Simulation summary

| Compound | Space group | Case | expt. | Theory | Result |
|---|---|---|---|---|---|
| Ba4Fe4O11 | Amm2 | - | - | DFT (r2SCAN) | net magnetization 0.0 μB per atom |
| DyRe2Fe10 | Immm | - | - | DFT (r2SCAN) | ΔHf 0.0 eV atom⁻¹ |
| Mg3 O4 V1 | P2/c, no. 13 | - | - | r2SCAN+DMFT at 600 K | proportion of states on the magnetic ions at the poorer edge of the DMFT band gap, defined as 0 if the gap is absent or set by a broad band 90 % |
| LaSnBi | Cmcm | (111) surface | - | r2SCAN+rVV10 | γ_surf 0.9 J/m² |
| strontium azide | Fddd, no. 70 | - | density 2.73 g/cm³ | DFT (r2SCAN) | crystallographic density Dx 2.73 g cm⁻³; E_hull (compound itself excluded from the hull) 60 meV/atom; cohesive energy 4.59 eV atom⁻¹ |
| Co6 Fe1 | R-3, no. 148 | - | - | DFT (r2SCAN) | bulk elastic modulus 209 GPa |
| Au1 Mg4 Rh3 | R-3m, no. 166 | - | - | DFT (r2SCAN) | energy of decomposition with loss of solid magnesium 0.87 eV per Mg atom; relative mass loss Δm/m0 for the first Mg removal step 2.7 % |
| ScNi4Au | F-43m | (100) surface | - | DFT (r2SCAN) | work function 4.8 eV |
| alpha-copper(II) orthovanadate | P-1, no. 2 | - | bulk modulus 52 GPa (high-pressure synchrotron X-ray diffraction) | r2SCAN+U | bulk elastic modulus 78 GPa |
| Al4 Co1 Fe2 | I4/mmm, no. 139 | - | - | DFT (r2SCAN) | highest magnetic moment on any atom 1.85 μB; μ0M 0.264 T; magnitude of the spin polarization at the Fermi level 5 % |
| dicobalt boride(112) surface | I4/mcm, no. 140 | - | - | DFT (r2SCAN) | work function 4.5 eV |
| half-Heusler yttrium platinum antimonide | - | - | volume 23.05 Å³/atom (diffraction) | DFT (PBEsol) | V/N 23 Å³/atom |
| C3 Ti2 V2 | R-3m, no. 166 | - | - | DFT (PBEsol) | V/N 10 Å³/atom |
| Ge2 Pt1 Sm1(109) surface | Immm, no. 71 | - | - | DFT (r2SCAN) | γ_surf 1.1 J/m² |
| orthorhombic barium chloride | - | - | bulk modulus 47.2 GPa | DFT (r2SCAN) | bulk elastic modulus 33 GPa |
| CsLiBr2 | P4/nmm | - | - | r2SCAN+rVV10 | shear modulus 8 GPa; Young's modulus (Y) 20 GPa |
| In1 Nb3 O9 | P21, no. 4 | - | - | an optimally tuned hybrid with spin-orbit coupling | calculated energy band gap 4.5 eV |
| As1 Ca2 I1 | R-3m, no. 166 | - | - | diffusion Monte Carlo on cohesion (with LDA's fixed nodes, against r2SCAN) | ΔE_coh (DMC − DFT) -0.10 eV atom⁻¹ |
| fcc iridium | - | - | bulk modulus 355 GPa | the RPA on the bulk modulus (on r2SCAN's orbitals) | B_RPA 360 GPa |
| Ge1 Ta1 | Pnma, no. 62 | - | - | DFT (r2SCAN) | calculated energy band gap 0.0 eV |
| copper chromate | Cmcm, no. 63 | - | - | r2SCAN+U+rVV10 | shear modulus 42 GPa; Young's modulus (Y) 108 GPa |
| As1 Cr1 O5 Zn1 | C2/c, no. 15 | - | - | the RPA on the spins' coupling (on r2SCAN+U's orbitals) | E_AFM − EFM (RPA) -17 meV per magnetic atom; single-anion-mediated magnetic coupling from the RPA -8.6 meV |
| LiCdPS4 | I-4 | (100) surface | - | DFT (r2SCAN) | γ_surf 0.3 J/m² |
| B1 Be1 Fe1 | Pnma, no. 62 | - | - | DFT (r2SCAN) | bulk elastic modulus 224 GPa |
| Ca5 La3 S8 | R-3m, no. 166 | - | - | DFT (r2SCAN) | net magnetization 0.0 μB per atom |
| Cu1 Mg2 | Fddd, no. 70 | - | formation enthalpy -6.95 kcal/mol (298 K) | DFT (r2SCAN) | ΔHf -0.1 eV atom⁻¹ |
| SiNCl | Pca21 | - | - | DFT (r2SCAN) | calculated energy band gap 6.1 eV |
| Ga3 N4 Y1(31-3) surface | Cm, no. 8 | - | - | DFT (r2SCAN) | γ_surf 1.2 J/m² |
| spinel LiTi2O4(100) surface | - | - | - | DFT (r2SCAN) | work function 2.6 eV |
| Fe1 Mn6 N2 Zn1 | P4/mmm, no. 123 | - | - | r2SCAN with spin-orbit coupling, self-consistent | magnetic anisotropy energy density K calculated self-consistently with r²SCAN -0.50 MJ/m³; MAE per magnetic atom (r2SCAN, self-consistent) -0.055 meV |
| CuGaTeS | Cc | - | - | hybrid DFT (HSE06) | calculated energy band gap 1.7 eV |
| Ti3GeO8 | C222 | - | - | DFT (r2SCAN) | bulk elastic modulus 200 GPa |